How well do first-principles methods describe DyRh3B (Pm-3m)?

### Volume
| source | value | notes |
|---|---|---|
| lab | 14.48 Å³/atom | diffraction |
| r²SCAN | 14.5 Å³/atom | calculated |
| GGA-PBEsol | 14.23 Å³/atom | calculated |